Calculated properties

LDA gives AlZnRh₂ (Fm-3m) a mean atomic volume of 12.8 Å³ per atom.
HSE06 gives MoTaN₂ (P321) a mean atomic volume of 10.9 Å³ per atom.
LDA gives AgMgSc₄ (P4/mmm) (remark: doubtful: it relaxed to a cell whose proportions differ from the given one's by over 8%) a mean atomic volume of 21.2 Å³ per atom.
MACE-MPA-0 (machine-learned potential) predicts that Ba2TiTaO6 (P4/mmm) has a mean atomic volume of 13.7 Å³ per atom.
SevenNet-0 (machine-learned potential) gives NiSi₂ (nickel disilicide) (Pnnm) (remark: doubtful: it relaxed to a cell whose proportions differ from the given one's by over 8%) a mean atomic volume of 14.1 Å³ per atom. Measurements on NiSi2 (Fm-3m) find a volume of 13.17 Å³/atom (diffraction).
r2SCAN+SOC gives RbCdCl3 (P63/mmc) a mean atomic volume of 29.1 Å³ per atom. Experiment gives RbCdCl3 (Pnma) a volume of 26.90 Å³/atom (diffraction).
N12 predicts that beta-AuTi₃ has a mean atomic volume of 16.1 Å³ per atom. In the lab, AuTi3 (Pm-3n) shows a volume of 16.54 Å³/atom (diffraction).
SevenNet-l3i5 (machine-learned potential) gives Zr3Sc3Ru2Pd4 (I4/mmm) (-0.8% biaxial strain in the (110) plane) a mean atomic volume of 18.1 Å³ per atom.
r²SCAN gives ordered PbS₀.₂Se₀.₄Te₀.₄ (I4mm) a mean atomic volume of 31.6 Å³ per atom.
LDA predicts that BaCaRh2Ge2 (P4mm) has a mean atomic volume of 22.4 Å³ per atom.
r2SCAN+SOC predicts that PtCaAsN (P4/nmm) has a mean atomic volume of 17.0 Å³ per atom.
HSE06+D3(BJ) gives PtZr₃S₄Se₂Te₂ (P1) a mean atomic volume of 22.8 Å³ per atom.